{"compound": "PtNiGe2", "space_group": "Pmc21", "system": "(010) surface, 11.9 Å film", "method": "PBEsol", "mean NN distance [Å]": 2.390, "film thickness measured between the outermost atomic centers [Å]": 10.47, "smallest interatomic separation [Å]": 2.360}
{"compound": "WMoS2Te2", "space_group": "Pm", "system": "free-standing 2D crystal, layer number N = 1", "method": "PET-MAD-S 1.6 (machine-learned potential)", "remark": "doubtful: it includes the strain energy of another functional's geometry", "formation energy per atom [eV atom⁻¹]": -0.58}
{"compound": "MgZnGe2O6", "space_group": "R3", "method": "PBE", "static dielectric constant ε0": 14.2}
{"compound": "AgAl", "space_group": "R-3m", "system": "neutral aluminum-site vacancy, supercell of 32 atoms, under aluminum-rich conditions", "method": "LDA+SOC", "remark": "doubtful: it includes the strain energy of another functional's geometry", "formation energy E_f [eV]": 1.04}
{"compound": "gamma-TiCu", "space_group": "P4/nmm", "method": "PBE", "volume [Å3/atom]": 14.5, "experiment": "volume 14.22 Å³/atom (diffraction)"}
{"compound": "GeSi5", "space_group": "P-3m1", "system": "aluminum at the germanium position, 1 in every 8 substituted", "method": "LDA", "remark": "doubtful", "total spin magnetic moment of the cell [Bohr magnetons]": 0.333, "largest local spin magnetic moment μ_spin [Bohr magnetons]": 0.054}
{"compound": "BiSb3Te6", "space_group": "Pm", "method": "HSEsol", "theoretical minimum vertical band gap [eV]": 0.195, "experiment": "BiSb3Te6 (alloy, R-3m): band gap 0.17 eV (FTIR absorption edge)"}
{"compound": "Ti2HfCN2", "space_group": "I4/mmm", "system": "(110) surface, 6.6 Å film", "method": "PBEsol", "vacuum work function [eV]": 3.07}
{"compound": "In5P4As", "space_group": "R3m", "method": "PBE", "formation energy per atom [eV atom⁻¹]": -0.24}
{"compound": "LiI", "system": "thin (110)-oriented layer, around 11 angstroms thick, outermost iodine swapped out for bromine", "method": "HSE06@PBE", "theoretical minimum vertical band gap [eV]": 4.108}
{"compound": "Ir2GaPb", "space_group": "P-6m2", "system": "(11-20) surface, 7.9 Å film", "method": "PET-OMat-S (machine-learned potential)", "γ_surf [J/m^2]": 1.04}
{"compound": "InGaAlAs3(0 1 0) slab", "space_group": "Imm2", "system": "d_slab = 8.2 Å", "method": "PBE+D3", "electron affinity χ [eV]": 4.00}
{"compound": "Pd3Ni4Ge4Si", "space_group": "Fmm2", "method": "r2SCAN", "cell length a [Å]": 7.452, "b-axis lattice constant [Å]": 7.453, "c-axis lattice parameter [Å]": 11.87}
{"compound": "fluorite-type PtGa2(1 1 0) slab", "system": "d_slab = 10.5 Å", "method": "PBEsol", "mean NN distance [Å]": 2.543, "film thickness measured between the outermost atomic centers [Å]": 8.294, "smallest interatomic separation [Å]": 2.531}
{"compound": "GeSi3", "space_group": "Pmc21", "system": "gallium at the germanium position, 1 in every 8 substituted", "method": "r2SCAN", "cell length a [Å]": 3.852, "b-axis lattice constant [Å]": 6.702, "c-axis lattice parameter [Å]": 6.411, "⟨d⟩ from the doped site to its 4 NNs [Å]": 2.392, "atomic volume change ΔΩ/Ω0 [%]": 0.039}
{"compound": "Hg2ZnS2Se(11-20) slab", "space_group": "P3m1", "system": "d_slab = 8.3 Å", "method": "HSE06+D4", "ionization potential [eV]": 6.21}
{"compound": "MoSeS", "space_group": "C2/m", "system": "free-standing 2D crystal, layer number N = 1", "method": "LDA", "formation energy per atom [eV atom⁻¹]": -0.84}
{"compound": "InAl2As3", "space_group": "P3m1", "system": "tin at the aluminum position (site 1 of 2), -1% (0001) biaxial strain ({111} of the parent cubic lattice), 1 out of 8 replaced", "method": "HSE06", "theoretical widest band gap in the vicinity of the Fermi level [eV]": 0.907, "theoretical energy separation between the highest filled and lowest empty states [eV]": 0.000}
{"compound": "Ga3Al2P5", "space_group": "Cm", "system": "neutral gallium-on-aluminum antisite defect (site 2 of 2), 30 atoms per supercell, pure elements as reference", "method": "PET-OMAD-S (machine-learned potential)", "formation energy E_f [eV]": 0.34}
{"compound": "β-Si3N4", "space_group": "P63/m", "system": "oxygen at the nitrogen position (site 2 of 2), 1 in every 16 substituted", "method": "PBE+D3(BJ)", "remark": "doubtful", "total spin magnetic moment of the cell [Bohr magnetons]": 0.107, "largest local spin magnetic moment μ_spin [Bohr magnetons]": 0.010}
{"compound": "Mn3AlC", "space_group": "Pm-3m", "method": "PW91", "electronic DOS in a window of about ±0.4 eV centered on the Fermi energy [states/eV per atom]": 0.809, "spin polarization near the Fermi level [%]": -27.65, "largest local spin magnetic moment μ_spin [Bohr magnetons]": 1.235, "experiment": "ordered moment 1.25 μB (perovskite type, for Mn)"}
{"compound": "GeBi3SbTe7", "space_group": "P3m1", "method": "LDA", "theoretical widest band gap in the vicinity of the Fermi level [eV]": 0.293, "theoretical energy separation between the highest filled and lowest empty states [eV]": 0.293}
{"compound": "cubic SrTiO3", "method": "rigid-ion Morse (force field)", "volume [Å3/atom]": 12.1, "experiment": "volume 11.91 Å³/atom (diffraction)"}
{"compound": "PtPdSi2", "space_group": "P21/m", "system": "germanium at the silicon position (site 1 of 2), biaxially strained by -3% in the ordered crystal's own (010) plane, 1 out of 16", "method": "PBE", "remark": "doubtful: it includes the strain energy of another functional's geometry", "substitution energy E_sub [eV]": 0.45}
{"compound": "3R-NbS2", "system": "chlorine at the sulfur position (site 1 of 2), 7.14% Cl doping", "method": "PBE+D3(BJ)", "remark": "doubtful", "electronic DOS in a window of about ±0.4 eV centered on the Fermi energy [states/eV per atom]": 0.627}
{"compound": "Al2Ga2PBi2Sb", "space_group": "C2", "method": "LAK", "remark": "doubtful: it includes the strain energy of another functional's geometry", "formation energy per atom [eV atom⁻¹]": -0.14}
{"compound": "AlN", "space_group": "Fm-3m", "system": "(001) surface, 10.1 Å film", "method": "PBEsol+D3", "electron affinity χ [eV]": 1.41, "experiment": "AlN (phase not stated): electron affinity 1.9 eV (clean surface, approximate)"}
{"compound": "Cs2MgCdBr6(10-10) slab", "space_group": "P-3m1", "system": "d_slab = 6.6 Å", "method": "PBEsol", "γ_surf [J/m^2]": 0.09}
{"compound": "beta-H2CdO2", "system": "free-standing 2D crystal, 2L", "method": "HSE06@PBE", "theoretical minimum vertical band gap [eV]": 3.621}
{"compound": "bcc Fe(1 1 1) slab", "space_group": "Im-3m", "system": "d_slab = 7.2 Å", "method": "PBEsol", "remark": "doubtful", "electronic DOS in a window of about ±0.2 eV centered on the Fermi energy [states/eV per atom]": 1.286}
{"compound": "Y2InN3", "space_group": "I4/mmm", "method": "mBJ", "theoretical widest band gap in the vicinity of the Fermi level [eV]": 1.749, "theoretical energy separation between the highest filled and lowest empty states [eV]": 1.749}
{"compound": "Ge2Sb2Te5(0 1 0) slab", "space_group": "Cm", "system": "d_slab = 6.1 Å", "method": "HSE06", "electron affinity χ [eV]": 3.83}